Calculated properties

BaCa<sub>2</sub>F<sub>6</sub> (barium calcium fluoride) (Immm), same cell size and shape as BaPb<sub>2</sub>F<sub>6</sub>
functional: GGA-PBEsol
lowest zone-center optical phonon frequency (negative if imaginary): -56.45 cm^-1
relative permittivity ε<sub>r</sub> (electronic contribution, averaged over directions): 2.262
mean long-wavelength refractive index: 1.504

Ta<sub>3</sub>Ni intermetallic (Pm-3n), same cell size and shape as Ta<sub>3</sub>Pd
functional: WC
computed band gap: 0.00 eV

VPt<sub>3</sub> intermetallic (Pm-3m), +1.5% [001] uniaxial strain
functional: r2SCAN meta-GGA
remark: doubtful
total magnetic moment per atom: 0.33 μB/atom
experiment: unstrained VPt3 (Pm-3m): saturation moment per atom = 0.025 μB (4.2 K, high-field magnetization to 150 kOe)

sodalite-type Al<sub>6</sub>Ca<sub>4</sub>O<sub>13</sub>
functional: HSE12s
computed smallest direct gap: 5.846 eV

TaNi2In (Fm-3m)
functional: r2SCAN meta-GGA
E<sub>form</sub>: -0.19 eV/atom

orthorhombic SSeTeZn$_{3}$ (Imm2, #44)
functional: MVS
computed smallest direct gap: 2.397 eV

SrAl<sub>4</sub>S<sub>7</sub> (strontium aluminum sulfide) (C2/c)
functional: GGA-PBEsol
remark: doubtful
harmonic mean of the directional hole effective masses: 0.938 m0

MoSi<sub>5</sub>Sn<sub>6</sub> (P3m1)
functional: MACE-MPA-0 (machine-learned potential)
E<sub>form</sub>: 0.37 eV/atom

TlCaSbBr<sub>5</sub>Cl (P1)
functional: r2SCAN meta-GGA
E<sub>form</sub>: -1.45 eV/atom

IrNiSi<sub>4</sub> (iridium nickel silicide) (R-3m)
functional: TPSS
E<sub>form</sub>: -0.39 eV/atom

Ga2Al2N3P (Cmm2)
functional: GGA-PBEsol
mean atomic volume: 13.0 A^3/atom

ReIr<sub>3</sub> intermetallic (P6<sub>3</sub>/mmc)
functional: HSE06 hybrid DFT
remark: doubtful
DOS within ~0.2 eV of E<sub>F</sub>: 0.847 states/eV per atom

SrAg<sub>2</sub>GaSi (strontium silver gallium silicide) (I4mm)
functional: GGA-PBEsol
E<sub>form</sub>: -0.35 eV/atom

AlGa<sub>3</sub>P<sub>4</sub> (aluminum gallium phosphide) (P3m1)
functional: HSE06 hybrid DFT
computed band gap: 2.18 eV

BaAg2O2 (I41/amd)
functional: HSE06 hybrid DFT
computed smallest direct gap: 3.087 eV

InBSb<sub>2</sub> (P-4m2), +0.8% [001] uniaxial strain
functional: GGA-PBEsol
remark: doubtful
resistivity ρ at 300 K: 81.7 uOhm cm

ZrSnPtS6 (P3m1)
functional: optPBE-vdW
remark: without LO-TO splitting
highest optical phonon frequency at Γ: 346 cm^-1

Pd<sub>3</sub>Ga<sub>2</sub> intermetallic (I4/mmm)
functional: SCAN+rVV10
mean atomic volume: 14.3 A^3/atom

WOBr<sub>3</sub> (C2/m), +2% axial strain along [100] at fixed cross-section
functional: r2SCAN+rVV10
mean NN distance: 2.246 Å
shortest Br–neighbor distance in the first coordination shell: 2.419 Å
d<sub>max</sub> from Br to its first coordination shell: 2.642 Å

CsNa2Sb (R-3m)
functional: r2SCAN meta-GGA
mean atomic volume: 39.0 A^3/atom

zircon (ZrSiO<sub>4</sub>), +1.5% biaxial strain parallel to (110)
functional: r2SCAN+D3(BJ)
computed smallest direct gap: 5.459 eV

β-cristobalite-type GeO<sub>2</sub> (I-42d), +1% biaxial strain parallel to (001)
functional: TASK
computed smallest direct gap: 5.981 eV
experiment: unstrained GeO2 (rutile, P42/mnm): band gap = 4.68 eV (10 K, optical absorption)

HfAgIn intermetallic (P6<sub>3</sub>/mmc)
functional: MACE-MPA-0 (machine-learned potential)
G<sub>Hill</sub>: 52.10 GPa
Young's modulus E in the Hill approximation: 133.8 GPa
elastic stiffness constant C<sub>11</sub>: 176.4 GPa
elastic stiffness constant C<sub>12</sub>: 76.17 GPa
elastic stiffness constant C<sub>13</sub>: 64.76 GPa
elastic stiffness constant C<sub>33</sub>: 166.3 GPa

CaAgCu<sub>4</sub> intermetallic (F-43m)
functional: PET-MAD-S 1.6 (machine-learned potential)
longitudinal acoustic velocity (polycrystalline average): 4.176 km/s
transverse sound velocity v<sub>t</sub> of the polycrystalline aggregate: 2.254 km/s
Debye temperature (elastic): 304.1 K

Mo2B3 (Imm2)
functional: r2SCAN meta-GGA
lowest zone-center optical phonon frequency (negative if imaginary): 186.1 cm^-1

GaAlBi<sub>2</sub> intermetallic (R3m)
functional: GGA-PBEsol
mean atomic volume: 31.9 A^3/atom

BaSr3Mg2Sb3As (Cm)
functional: HSE06 hybrid DFT
harmonic mean of the directional hole effective masses: 0.661 m0
G<sub>Hill</sub>: 21.02 GPa
Young's modulus E in the Hill approximation: 52.62 GPa
Γ-point frequency of the computational cell's topmost phonon branch: 246.0 cm^-1
enthalpy of mixing ΔH<sub>mix</sub> from the Cm end members BaSr<sub>3</sub>Mg<sub>2</sub>Sb<sub>4</sub> and BaSr<sub>3</sub>Mg<sub>2</sub>As<sub>4</sub>: 4.651 meV per atom
Voigt-Reuss-Hill Poisson ratio ν<sub>VRH</sub>: 0.251

Zn<sub>4</sub>SSe<sub>2</sub>Te (I-42m)
functional: Stillinger-Weber (force field)
remark: without LO-TO splitting
highest optical phonon frequency at Γ: 419 cm^-1

MoNi<sub>4</sub> intermetallic (R-3m)
functional: HSE06 hybrid DFT
remark: doubtful: the cell isn't fully relaxed
E<sub>form</sub>: 0.13 eV/atom

Cs3Li3As2 (R-3m)
functional: DFT-LDA
remark: without LO-TO splitting
highest optical phonon frequency at Γ: 505 cm^-1

In<sub>3</sub>GaAlN<sub>5</sub> (indium gallium aluminum nitride) (R3m), +1.5% biaxial strain parallel to (10-10)
functional: GW (G0W0 from HSE06)
computed band gap: 1.07 eV

Rh<sub>4</sub>TiAl<sub>5</sub> intermetallic (P4/mmm)
functional: r2SCAN meta-GGA
E<sub>form</sub>: -1.02 eV/atom